We ran linear response in PBEsol on Pb [Fm-3m] (mu star: 0.09) and found that its electron-phonon coupling constant λ is 1.05. In the lab, it shows an electron–phonon coupling constant of 1.55 (inversion of superconducting tunnelling spectra).